Simulation summary

Q: What does PBEsol+DMFT give for Ni₇Ge [P6̄m2] (+3.6% biaxial strain in the (0001) plane)?
A: The largest paramagnetic-state d-shell local moment at long times is 0.358 μB, the max. instantaneous d moment is 1.044 μB and the mass enhancement m*/m is 2.076.

Q: What does GFN1-xTB (tight binding) give for Ga₄N₃P [Amm2]?
A: The Debye temperature from elastic constants is 398.6 K.

Task: estimate the MACE-MPA-0 (machine-learned potential) result for MnNi3Cu3 [I4mm] (remark: without LO-TO splitting).
Answer: highest phonon wavenumber at q = 0 (without LO–TO splitting) 261 cm⁻¹

Task: estimate the rev-vdW-DF2 result for HfZrSeO₅ [Pm].
Answer: mean atomic volume 13 A^3/atom

Q: What does PBEsol give for ZnN [F-43m] (on the lattice of CoN)?
A: The R at 589 nm is 92.89 %, the index of refraction n for 589 nm light is 0.258, the optical extinction coefficient at a wavelength of 589 nm is 3.595, the index of refraction n for 193 nm light is 1.972 and the optical extinction coefficient at a wavelength of 193 nm is 0.380.

Q: What does r2SCAN give for Ruddlesden-Popper Ba2SnO4 [I4/mmm] (+2% uniaxial strain along [110], other dimensions held)?
A: The CBM effective mass is 0.39 m_e.

Task: estimate the HISS+SOC result for AuCoO₂ [P6₃/mmc].
Answer: calculated minimum direct band gap 2.587 eV

Q: What does PET-MAD-S 1.6+D3(BJ) (machine-learned potential) give for PbCd₄Se₅ [Imm2] (-4.5% uniaxial strain along [001], other dimensions held)?
A: The strain energy per atom is 8.930 meV per atom and the uniaxial stress (+ tensile, − compressive) is -2.100 GPa.

Q: What does BEEF-vdW give for Sr2SI2 [R-3m]?
A: The CBM effective mass is 0.85 m_e.

Q: What does HSE06 give for WZ gallium monoarsenide (+1.5% biaxial strain in the (11-20) plane)?
A: The mean atomic volume is 23 A^3/atom.
In the lab, unstrained GaAs (F-43m) shows a volume of 22.59 Å³/atom (diffraction).

Task: estimate the BEEF-vdW result for cubic nitrogen(IV) oxide [Im3̄].
Answer: calculated minimum direct band gap 2.778 eV

Task: estimate the GFN1-xTB (tight binding) result for In₆GaAlN₈ [P3m1] (+2.4% biaxial strain in the (0001) plane).
Answer: strain energy per atom 8.425 meV per atom and mean in-plane normal stress in the tension-positive convention 3.417 GPa

Q: What does r2SCAN give for NbPd2 [Immm] (at 3 GPa)?
A: The calculated band gap is 0.0 eV.

Q: What does r²SCAN+SOC give for Nb₂Ti₃V₄ [P3̄m1] (+1% biaxial strain in the (0001) plane)?
A: The mean density of states in a window of roughly ±0.2 eV centred on EF is 1.136 states/eV per atom, the strain energy per atom is 1.839 meV per atom and the mean in-plane normal stress in the tension-positive convention is 1.773 GPa.

Task: estimate the PBEsol result for MnFe₁₄Co [Cmmm] (+0.5% uniaxial strain along [100]).
Answer: calculated band gap 0.0 eV

Q: What does HSE06+D3 give for C34H16 [P21/c] (-1.5% biaxial strain in the (001) plane)?
A: The calculated band gap is 2.0 eV.

Task: estimate the r2SCAN result for RuMnIr₆ [P4/mmm].
Answer: magnetic moment per atom 0.0 μ_B/atom

Q: What does PBEsol give for Pb₂Cd₂SnS₅ [I4mm] (+1% biaxial strain in the (110) plane, other dimensions held)?
A: The calculated band gap is 0.0 eV.

Task: estimate the PBEsol result for Fe₆GaCd [P4/mmm] (remark: doubtful: the cell is unstable against strain in DFT).
Answer: G_VRH 55.32 GPa, E_VRH 149.5 GPa, elastic tensor component C11 194.8 GPa, elastic tensor component C12 160.8 GPa, elastic tensor component C13 156.8 GPa and elastic tensor component C33 178.1 GPa

Task: estimate the r²SCAN+D4 result for C₅H₅ClIN [P2₁/m] (-2.25% uniaxial strain along [001]).
Answer: mean atomic volume 14 A^3/atom
When unstrained C5H5ClIN (P21/m) is measured, the volume is 14.63 Å³/atom (295 K, diffraction).

Q: What does PET-OMat-S (machine-learned potential) give for Co₂Au₃In₂Bi [Pmm2] (at 8 GPa)?
A: The mean atomic volume is 18 A^3/atom.

Task: estimate the optB86b-vdW result for HfGe3O8 [P-1] (P-1 order with 46% unlike pairs) (remark: doubtful: it includes the strain energy of another functional's geometry).
Answer: energy relative to the P2 ordering -0.677 meV per atom

Q: What does r2SCAN give for Sc₂AuGa₃ [P3m1] (+1.8% shear strain between [0001] and [11-20])?
A: The nearest-neighbor distance averaged over all atoms is 2.650 Å, the shortest Ga–X distance (X in the first shell) is 2.558 Å and the distance from Ga to its farthest first-shell neighbor is 3.272 Å.

Task: estimate the LDA result for Cs3Cl2Br [P-6m2] (+1.6% uniaxial strain along [0001]).
Answer: mean atomic volume 40 A^3/atom

Task: estimate the vdW-DF-C09 result for Ga4C3 [R-3m] (on the lattice of Al4C3).
Answer: calculated minimum direct band gap 1.596 eV

Q: What does r2SCAN give for stannite Cu₂HgSnSe₄ [I4̄2m]?
A: The mean atomic volume is 25 A^3/atom.
As measured, it has a volume of 24.25 Å³/atom (diffraction).

Q: What does HSE06 give for Sc₃VC₂P₂ [P3̄m1]?
A: The calculated band gap is 0.0 eV.

Task: estimate the PBEsol result for Cs₂MoI₆ [P3̄m1].
Answer: transverse sound velocity vt of the polycrystalline aggregate 0.967 km/s and Debye temperature from elastic constants 94.45 K

Q: What does OFR2 give for CaFeAgSi2 [I-4m2] (remark: not the ground state; doubtful: it includes the strain energy of another functional's geometry)?
A: The E_form is -0.3 eV per atom.

Task: estimate the r²SCAN+SOC result for Pt₄Zn₃Al [I4/mmm].
Answer: mean atomic volume 14 A^3/atom

Q: What does SCAN give for Ta₂CrGe₃C₆ [P3m1]?
A: The mean density of states in a window of roughly ±0.4 eV centred on EF is 0.258 states/eV per atom, the spin polarisation in the vicinity of the Fermi level is 0.81 % and the highest spin moment of any atom is 2.411 μB.

Q: What does r2SCAN give for GeSi₂ [P3̄m1] (-1.2% biaxial strain in the (0001) plane)?
A: The strain energy per atom is 4.646 meV per atom and the mean in-plane normal stress in the tension-positive convention is -2.892 GPa.